Computed values

[PBE+D3(BJ)] LiGaAsI [R3m], neutral As vacancy, 28-atom cell (remark: doubtful): total magnetic moment per cell = 0.320 Bohr magnetons, maximum local spin moment = 0.067 Bohr magnetons
[r2SCAN] Ti [#225]: mean atomic volume = 17 Å3/atom; vs experimental value: Ti (P63/mmc): volume 17.64 Å³/atom (diffraction)
[PBE+D3] ordered Sn0.25Si1.25Ge0.5C [#156]: density of electronic states g(E) within roughly 0.4 eV on either side of the Fermi level = 0.182 states/eV per atom
[r2SCAN] Al2GaP2As [P3m1], (11-20) surface, 5.9 Å film (remark: doubtful: it includes the strain energy of another functional's geometry): surface energy σ = 1.0 J m-2
[PBE0@PBE] GeSiN2O, (100) film, about 10 Å thick (on the ordered crystal's own axes), with Sb for the outermost N: ionization potential (IP) = 5.4 eV
[PBE+D3(BJ)] Ge2SiP3 [#8], atomically thin sheet, 1 layer thick: energy of cleavage = 0.4 J m-2
[rigid-ion Morse (force field)] SnGe2SiO8 [Pm] (remark: doubtful: the cell and its end members may not have kept one structure): energy relative to the composition-weighted average of Ge3SiO8 and Sn3SiO8 in their P2/m forms = 22.97 meV per atom
[MS2] Sr2Hf2Pb2As [#9] (remark: doubtful: it includes the strain energy of another functional's geometry): formation energy from the elements = -0.4 eV atom⁻¹
[rigid-ion Morse (force field)] alpha-PbO2-type SnO2 [#60], (100) face, 4.8 Å thick layer: surface energy σ = 2.6 J m-2
[PBE] InBr [Cmcm], Cd substituting for In, 1 in 12 (remark: doubtful): ΔE_sub = 0.9 eV
[PBE+D3(BJ)] WSSe [#164], atomically thin sheet, 1 layer thick: energy of cleavage = 0.6 J m-2
[PBE] BaSr2Ti3O9 [#164], Sb atom occupying a Ti lattice site (SbTi) (site 1 of 2), sublattice concentration 1/9 (remark: doubtful: the moment doesn't fit the electron count, so bands are partly filled on this k-mesh): total magnetic moment per cell = 0.778 Bohr magnetons, maximum local spin moment = 0.085 Bohr magnetons
[PBEsol] CSi3 [#156]: a-axis length = 3.369 Å, cell parameter along the c axis = 5.913 Å, theoretical density = 2.750 g/cm^3, average nearest-neighbor distance = 2.022 Å, avg. distance from C to its 4 NNs = 1.992 Å
[r²SCAN+rVV10] Al3BiAsSb [#156], (11-20) face, 8.6 Å thick layer: CBM depth below vacuum = 4.0 eV
[PBE] VWSi4 [C2/m]: density of electronic states g(E) within roughly 0.2 eV on either side of the Fermi level = 0.335 states/eV per atom
[PBE] MgTiO3 [#12], (001) face, 12.7 Å thick layer: ionization potential (IP) = 6.6 eV
[LDA] 4H-Ge [#194], (10-10) face, 10.4 Å thick hydrogen-passivated film: ionization potential (IP) = 4.3 eV
[PET-OMat-S (machine-learned potential)] CsGaS2-mC16 [C2/c], (001) surface, 8.3 Å film: surface energy σ = 0.3 J m-2
[PBEsol] InGa2N3 [#8], Pb atom occupying an In lattice site (PbIn) (site 1 of 2), sublattice concentration 1/4: ΔE_sub = 2.3 eV
[PBE] wurtzite-derived ZnSiN2: formation energy from the elements = -0.8 eV atom⁻¹
[HSEsol] ordered In0.5Ga3Al1.5SbP6 [#5]: computed electronic band gap = 0.0 eV
[PBEsol] Al5InAs6 [#157]: formation energy from the elements = -0.4 eV atom⁻¹
[SevenNet-l3i5 (machine-learned potential)] AgCl [#186], (10-10) face, 7.3 Å thick layer: surface energy σ = 0.1 J m-2
[LDA] ZrGeSi4N8 [#6] (remark: doubtful: it includes the strain energy of another functional's geometry): formation energy from the elements = -1.4 eV atom⁻¹
[AM05] ordered VTa0.5Nb0.5O4 [#21] (remark: doubtful): density of electronic states g(E) within roughly 0.4 eV on either side of the Fermi level = 0.520 states/eV per atom, degree of spin polarisation around E_F = 87.94 %
[PBE] Mg2SnO4 [#55], (100) face, 10.4 Å thick layer: surface energy σ = 1.5 J m-2
[r2SCAN] Ba2AlTaO6 [#123], neutral vacancy on the Ta sublattice (VTa), 40 atoms/cell: total magnetic moment per cell = 5 Bohr magnetons, maximum local spin moment = 0.556 Bohr magnetons
[PBE] RbTlSnF6 [#156]: a-axis length = 6.193 Å, cell parameter along the c axis = 4.987 Å, theoretical density = 5.239 g/cm^3, average nearest-neighbor distance = 2.237 Å, separation of the closest pair of atoms = 2.005 Å
[PBE] hexagonal MoP, (11-20) face, 8.1 Å thick layer: density of electronic states g(E) within roughly 0.2 eV on either side of the Fermi level = 0.952 states/eV per atom
[GFN1-xTB (tight binding)] NbTi3O8 [#10], neutral vacancy on the O sublattice (VO) (site 3 of 4), 24 atoms/cell: density of electronic states g(E) within roughly 0.4 eV on either side of the Fermi level = 0.288 states/eV per atom
[HSE06] hexagonal GeSb2Te4 [R-3m], sheet, 1 layer: computed min. direct gap = 1.156 eV
[HSE06@PBE] BaCl2 [#62]: computed largest energy gap near the Fermi level = 6.333 eV, computed energy separation between the highest filled and lowest empty states = 6.333 eV